PET-MAD-S 1.6 (machine-learned potential) predicts that monoclinic ordered PbS0.5Se0.5 (P2/m) (+1% biaxial strain in the (010) plane) has a cell volume per atom of 28.5 Å3/atom.

LDA gives tetragonal ordered In0.25Ga0.25Al0.5N (P-42m) (+3% biaxial strain in the (100) plane) a theoretical energy gap of 1.79 eV.

LDA gives tetragonal MoGeSi (I4mm) a D(E) averaged from about 0.2 eV below to about 0.2 eV above E_F of 0.153 states/eV per atom and an avg. Fermi velocity v_F of 4.211 10⁵ m/s.

LDA gives beta-Sn3N4 (P63/m) a cell volume per atom of 15.9 Å3/atom.

PBEsol gives HfNbN2 (P-6m2) a lowest optical phonon frequency at Γ (imaginary shown as negative) of 142.1 cm⁻¹.

SevenNet-0 (machine-learned potential) gives tetragonal Sn2ZrBa3O9 (P4/mmm) (+2.4% biaxial strain in the (001) plane) a cell volume per atom of 15.4 Å3/atom.

WC gives hexagonal close-packed elemental ruthenium a cell volume per atom of 13.4 Å3/atom. In experiments on it, the volume is 13.57 Å³/atom (diffraction).

MACE-MPA-0 (machine-learned potential) gives hexagonal AlCdZr4C2 (P-6m2) a lowest optical phonon frequency at Γ (imaginary shown as negative) of 56.18 cm⁻¹.